potassium copper bismuth fluoride (K$_2$CuBiF$_6$) (#123) / PBE / heat of formation -2.3 eV per atom
Co-Cu-In compound CoCuIn$_3$ (#156), +1% biaxial strain in the (11-20) plane / PBE / D(E) averaged from about 0.2 eV below to about 0.2 eV above E$_F$ 0.419 states/eV per atom / strain energy 1.544 meV/atom / mean in-plane stress (negative in compression) 1.413 GPa
Ti$_2$HfCN$_2$ (#156) / LDA / average volume per atom 10 Å3/atom
ilmenite TiFeO3 (R-3), +2% uniaxial strain along [0001], other dimensions held / PBE+U / magnetization M 0.8 μB per atom
tantalum diarsenide (#180) / PBEsol / lowest Γ-point phonon frequency excluding acoustic modes (imaginary reported as negative) 70.91 cm-1
Ge$_2$SeTe (#166) / SCAN / average volume per atom 24 Å3/atom
rock-salt YSb (Fm-3m), at 4 GPa / PBE / computed energy gap 0.0 eV
elemental silicon (#12), +1.2% uniaxial strain along [100] / optB88-vdW (remark: doubtful) / effective mass of electrons 0.31 mₑ; vs observed: unstrained Si (phase not stated): electron mass 0.19 m_e (smallest effective mass)
cinnabar mercury(II) telluride (#152) / PET-MAD-S 1.6 (machine-learned potential) / C$_{44}$ 12.06 GPa / Poisson's ratio (Voigt–Reuss–Hill average) 0.291 / v$_L$ (polycrystal) 1.726 km s⁻¹ / polycrystalline transverse sound velocity 0.937 km s⁻¹ / Θ$_D$ (elastic) 96.76 K; vs observed: HgTe (F-43m): Poisson's ratio 0.35 (290 K, Hill average from single-crystal stiffnesses), longitudinal speed of sound 2.76 km/s (298 K); HgTe (sphalerite, F-43m): Debye temperature 144 K (0 K)
lanthanum yttriate (#156) / SCAN / heat of formation -3.8 eV per atom
tetragonal KLiH₂S₂ (#115), pressure: 8 GPa / GW (G0W0@LDA) / computed E$_g$ (direct) 4.436 eV
La2LuAlO6 (C2/m), +1.6% uniaxial strain along [001], other dimensions held / LDA / effective mass of electrons 1.12 mₑ
SiGe (Amm2) / r2SCAN (remark: without LO-TO splitting) / highest Γ-point phonon frequency 475 cm-1; vs observed: Si0.5Ge0.5 (diamond-type random alloy, Fd-3m): highest zone-centre phonon 490 cm⁻¹ (film, 300 K, Raman scattering)
BeSc2P2S (P-6m2) / HSE06 / computed energy gap 1.2 eV
ZrW3TiC5 (R3m) / PBEsol / a-axis length 3.112 Å / c lattice constant 37.97 Å / density 11.74 g/cc / average nearest-neighbor distance ⟨d$_{NN}$⟩ 2.176 Å / shortest W–X distance (X in the first shell) 2.160 Å / distance from W to its farthest first-shell neighbor 2.195 Å
yttrium orthoscandate (#161) / r2SCAN / computed E$_g$ (direct) 5.205 eV
marcasite ferrous disulfide, -1% biaxial strain in the (001) plane / r2SCAN / lowest Γ-point phonon frequency excluding acoustic modes (imaginary reported as negative) 214.3 cm-1
KSnS2 (R-3m), +2% uniaxial strain along [0001] / PET-OMat-S (machine-learned potential) / average volume per atom 26 Å3/atom; vs observed: unstrained KSnS2 (R-3m): volume 24.89 Å³/atom (diffraction)
Si$_2$GeSn (#115), +0.75% biaxial strain in the (001) plane / MACE-MPA-0 (machine-learned potential) / average volume per atom 25 Å3/atom
potassium lithium palladium bromide (KLiPdBr$_4$) (#47) / LDA / average volume per atom 27 Å3/atom
Hf$_3$VCN$_3$ (#107), -1% biaxial strain in the (001) plane / PET-OMat-S (machine-learned potential) / average volume per atom 11 Å3/atom
cubic silver metaniobate / PBE+SOC / effective mass of electrons 0.39 mₑ
cobalt nickel silicide (CoNi$_4$Si$_{10}$) (#71), -1% biaxial strain in the (100) plane / PBEsol / D(E) averaged from about 0.4 eV below to about 0.4 eV above E$_F$ 0.216 states/eV per atom / strain energy 2.261 meV/atom / mean in-plane stress (negative in compression) -2.813 GPa
scandium bismuth indium oxide (ScBi$_2$InO$_6$) (#148) / MACE-MPA-0 (machine-learned potential) / incompressibility 91 GPa